Computed values

r2SCAN+D3(BJ) gives a (10-10)-oriented wurtzite magnesium telluride surface (12.0 Å film) a calculated lowest direct band-gap energy E<sub>dir</sub> of 3.004 eV. Experimentally, bulk MgTe (β, wurtzite, P63mc) has a band gap of 3.49 eV (direct).
HSE06@PBE predicts that a (11-20)-oriented AlGa<sub>2</sub>As<sub>3</sub> surface in P3m1, #156 (6.0 Å film) has a calculated lowest direct band-gap energy E<sub>dir</sub> of 1.265 eV.
HSE06@PBE gives a sheet of BiSbI6 in P312 (1 layer) a calculated lowest direct band-gap energy E<sub>dir</sub> of 3.071 eV.
PBE+D3(BJ) predicts that a 2D slab of Sn<sub>3</sub>S<sub>2</sub>Se<sub>4</sub> in C2/m, #12 (2 layers) has a calculated lowest direct band-gap energy E<sub>dir</sub> of 0.671 eV.
PBE predicts that InGa2As3 in Imm2 has a calculated lowest direct band-gap energy E<sub>dir</sub> of 0.219 eV.
HSE06@PBE predicts that a (010)-oriented γ-aluminum trihydride surface (11.0 Å film) has a calculated lowest direct band-gap energy E<sub>dir</sub> of 4.067 eV. Experimentally, bulk AlH3 (R-3c) has an optical gap of 3.72 eV (powder, UV-vis diffuse reflectance absorption edge).
PBEsol gives the (001) surface of Sc2AlN3 in Immm (18.3 Å film) a calculated lowest direct band-gap energy E<sub>dir</sub> of 0.649 eV.
HSE06@PBE gives a (11-20)-oriented CdZnSe<sub>2</sub> surface in P3m1, #156 (6.2 Å film) a calculated lowest direct band-gap energy E<sub>dir</sub> of 2.772 eV. As measured, bulk CdZnSe2 (alloy, F-43m) has a band gap of 2.1 eV (experimental value quoted from Adachi's 2009 compilation).
HSE06@PBE gives a (010)-oriented MgZnO<sub>2</sub> surface in Pmc2<sub>1</sub>, #26 (5.6 Å film) a calculated lowest direct band-gap energy E<sub>dir</sub> of 3.828 eV. As measured, MgZnO2 (alloy, P63mc) has a band gap of 4.5 eV (film).
HSE06@PBE gives the (11-20) surface of CdMgTe2 in P3m1 (4.6 Å film) a calculated lowest direct band-gap energy E<sub>dir</sub> of 3.241 eV.
PBE+D3(BJ) gives a 2D slab of 6H-cadmium diiodide in P-3m1, #164 (2 layers) a calculated lowest direct band-gap energy E<sub>dir</sub> of 2.507 eV. Experimentally, CdI2 (P63mc) has a smallest direct gap of 3.8 eV (at an unstated temperature, by optical reflectivity, on a single crystal).
HSE06@PBE gives the (110) facet of zirconium(IV) silicate (ZrSiO<sub>4</sub>) in I4<sub>1</sub>/amd, #141 (9.3 Å film) a calculated lowest direct band-gap energy E<sub>dir</sub> of 6.531 eV.
HSE06 predicts that the (11-20) surface of Cd2AsBr in P3m1 (9.0 Å film) has a calculated lowest direct band-gap energy E<sub>dir</sub> of 1.519 eV.
HSE06@PBE gives a 2D slab of dibismuth tritelluride (Bi<sub>2</sub>Te<sub>3</sub>) in R-3m, #166 (2 layers) a calculated lowest direct band-gap energy E<sub>dir</sub> of 0.862 eV. In experiments on bulk Bi2Te3 (R-3m), the smallest direct gap is 0.18 eV.
HSEsol predicts that Sb<sub>4</sub>SeTe<sub>5</sub> in P2/m, #10 has a calculated lowest direct band-gap energy E<sub>dir</sub> of 0.266 eV.
HSE06 gives the (11-20) surface of YScAlN3 in P3m1 (4.8 Å film) a calculated lowest direct band-gap energy E<sub>dir</sub> of 1.457 eV.
HSE06@PBE predicts that a (110)-oriented M-yttrium orthoniobate surface (4.8 Å film) has a calculated lowest direct band-gap energy E<sub>dir</sub> of 5.860 eV. As measured, bulk YNbO4 (monoclinic fergusonite, C2/c) has a band gap of 4.55 eV (powder, UV-vis diffuse reflectance).
HSE06 predicts that the (110) facet of niobium(III) nitride (NbN) in I4<sub>1</sub>md, #109 (7.1 Å film) has a calculated lowest direct band-gap energy E<sub>dir</sub> of 0.544 eV.
HSE06@PBE predicts that a (11-20)-oriented B4 magnesium monoxide surface (8.3 Å film) has a calculated lowest direct band-gap energy E<sub>dir</sub> of 4.685 eV. In experiments on bulk MgO (rock-salt, Fm-3m), the band gap is 7.8 eV (approximate).
HSE06@PBE gives a (010)-oriented SnGeO<sub>4</sub> surface in P2<sub>1</sub>/c, #14 (4.7 Å film) a calculated lowest direct band-gap energy E<sub>dir</sub> of 3.530 eV.
HSE06@PBE gives a (11-20)-oriented slab of potassium yttrium tetrafluoride (KYF<sub>4</sub>) (about 8 Å thick (on the ordered crystal's own axes), with Cs for the outermost K) a calculated lowest direct band-gap energy E<sub>dir</sub> of 8.376 eV.
HSE06@PBE predicts that 4H-SnS2 in P63mc has a calculated lowest direct band-gap energy E<sub>dir</sub> of 2.207 eV. Experiment gives SnS2 (CdI2 type (C6), P-3m1) a smallest direct gap of 2.88 eV (direct transition, optical absorption).
PBE+D3(BJ) gives a 2D slab of Janus PtSSe (1 layer) a calculated lowest direct band-gap energy E<sub>dir</sub> of 1.653 eV.
PBE gives a (11-20)-oriented Sn<sub>2</sub>SeTe surface in R-3m, #166 (8.6 Å film) a calculated lowest direct band-gap energy E<sub>dir</sub> of 0.622 eV.